Calculated properties

1. ordered MoSe$_{1.5}$Te$_{0.5}$ (P3m1), biaxially strained by +1.6% in the (0001) plane: PET-MAD-S 1.6+D3(BJ) (machine-learned potential) volume per atom 22.3 Å3/atom
2. HfO$_{2}$, 2D sheet, isotropic in-plane strain of -1.2%: DFT (PBE) strain energy per atom 6.123 meV/atom, mean in-plane 2D stress (positive = tensile) -2.588 N/m
3. ordered GeSe$_{0.4}$Te$_{0.6}$ (R-3m), pressure: 1.5 GPa: PET-OMat-S (machine-learned potential) volume per atom 24.6 Å3/atom
4. BiFe2SbO6 (Cm): SCAN max. atomic spin moment m$_{s}$ 4.087 μ_B
5. BaCdW$_{2}$O$_{8}$ (I-4): PET-MAD-S 1.6 (machine-learned potential) bulk elastic modulus 82 GPa
6. TaNbSe$_{2}$S$_{2}$I$_{4}$, 2D sheet, +0.75% in-plane uniaxial strain perpendicular to the shortest lattice vector: DFT (PBEsol) a-axis length 7.103 Å, lattice constant b 11.75 Å, average nearest-neighbour interatomic distance 2.538 Å, thickness between the outermost atoms 4.364 Å, minimum distance from Nb to its nearest neighbors 2.477 Å, first-shell Nb bond distance (max.) 2.950 Å
7. C, sheet, +0.5% biaxial strain in its plane: DFT (PBE) calculated E$_{gap}$ 0.00 eV
8. MgCd$_{2}$Se$_{3}$ (I-4m2): DFT (PBE) volume per atom 28.8 Å3/atom
9. Ir$_{2}$Pt$_{2}$GeSi$_{3}$ (Pm), biaxially strained by -1% in the (001) plane: DFT (PBE) volume per atom 15.1 Å3/atom
10. Zr$_{3}$HfTi$_{4}$Si$_{8}$ (Pmm2): DFT (PBEsol) density of states N(E) averaged over approximately E$_{F}$ ± 0.4 eV 0.578 states/eV per atom
11. ordered Ta$_{0.5}$Nb$_{0.5}$Se$_{4}$ (P422): DFT (PBEsol) volume per atom 22.0 Å3/atom
12. ZrNi6Si6 (P6/mmm): GFN1-xTB (tight binding) volume per atom 14.2 Å3/atom
13. WMoS$_{3}$Se (Cm), [001]–[010] shear strain: +2.25%: r2SCAN+rVV10 calculated E$_{gap}$ 1.04 eV
14. BN (P-6m2), +1.6% (0001) biaxial strain, out-of-plane dimension fixed: r2SCAN+rVV10 calculated E$_{gap}$ 4.77 eV [lab value: unstrained BN (P-6m2): optical gap = 6.04 eV (deep-UV cryogenic micro-photoluminescence of the exciton)]
15. W3Re (Immm), +0.8% uniaxial strain along [010]: DFT (PBEsol) density of states N(E) averaged over approximately E$_{F}$ ± 0.2 eV 0.644 states/eV per atom, average v$_{F}$ 6.235 10⁵ m/s, strain energy per atom 0.947 meV/atom, σ (uniaxial, tension positive) 2.958 GPa
16. pilsenite (Bi$_{4}$Te$_{3}$), biaxially strained by +3% in the (0001) plane: DFT (PBE) ε$_{⊥}$ (normal to the (0001) plane) -3.545 %
17. TiTa$_{2}$C$_{3}$ (Cmcm): DFT (PBE) (remark: doubtful) density of states N(E) averaged over approximately E$_{F}$ ± 0.4 eV 0.303 states/eV per atom
18. ordered InP$_{0.4}$Sb$_{0.6}$ (Imm2): r2SCAN meta-GGA volume per atom 31.1 Å3/atom
19. ZrNb$_{2}$N$_{3}$ (P-3m1), pressure: 6 GPa: DFT (PBEsol) relative volume change -1.843 %
20. Sc4Se3Te3 (P2/m): rev-vdW-DF2 direction-averaged hole mass m$_{h}$ (harmonic mean) 0.290 m₀
21. Ag2CuIn (Pmn21): DFT (PBEsol) formation enthalpy -0.01 eV atom⁻¹
22. L12 YPt3 (Pm-3m): vdW-DF-cx elastic modulus C$_{44}$ 107.5 GPa, Poisson's ratio (Voigt–Reuss–Hill average) 0.312, longitudinal sound velocity v$_{l}$ (polycrystalline) 4.342 km/s, polycrystalline shear wave velocity 2.269 km/s, elastic Debye temperature θ$_{D}$ 294.2 K
23. Mn$_{3}$Ni$_{5}$ (Im-3m): DFT (PBEsol) calculated density 8.363 g/cc, average nearest-neighbour interatomic distance 2.454 Å, a-axis length 5.667 Å, average Ni-site bond length (8 nearest neighbors) 2.454 Å
24. wurtzite MgTe (P63mc): PBE+D3(BJ) (remark: without LO-TO splitting) highest-frequency Γ mode without LO–TO splitting 269 cm-1
25. Ca$_{2}$V$_{2}$O$_{5}$ (Pbam), -1.2% strain applied along the [100] axis: DFT (PBE) (remark: not the ground state) density of states N(E) averaged over approximately E$_{F}$ ± 0.4 eV 0.518 states/eV per atom, spin polarization P close to the Fermi level 57.29 %, max. atomic spin moment m$_{s}$ 1.524 μ_B, strain energy per atom 0.705 meV/atom, σ (uniaxial, tension positive) -1.405 GPa
26. CsRbClI (P4mm): DFT-LDA average electron effective mass 0.37 m₀
27. CoNi$_{2}$AgAl$_{4}$ (P4/mmm): DFT-LDA density of states N(E) averaged over approximately E$_{F}$ ± 0.2 eV 0.487 states/eV per atom
28. ordered CdS$_{0.5}$Se$_{0.5}$ (Cm): DFT (PBEsol) volume per atom 26.3 Å3/atom
29. MoCSi (I4mm), +0.8% biaxial strain in the (001) plane: DFT (PBEsol) a-axis length 2.899 Å, unit cell dimension c 8.240 Å, calculated density 6.523 g/cc, average nearest-neighbour interatomic distance 2.257 Å, minimum distance from C to its nearest neighbors 2.182 Å, first-shell C bond distance (max.) 2.182 Å
30. ordered Al$_{0.5}$Ga$_{0.5}$P (P-4m2), biaxially strained by -3% in the (001) plane: GFN1-xTB (tight binding) volume per atom 21.2 Å3/atom
31. ordered Hf$_{0.75}$Zr$_{0.25}$O$_{2}$ (Pmm2), biaxially strained by +1.2% in the (100) plane: MACE-MPA-0 (machine-learned potential) volume per atom 11.6 Å3/atom
32. CoPt (Pm-3m): DFT (PBEsol) (remark: doubtful: the cell is unstable against strain in DFT) elastic modulus C$_{11}$ 132.4 GPa, elastic modulus C$_{12}$ 294.9 GPa, elastic modulus C$_{44}$ 144.3 GPa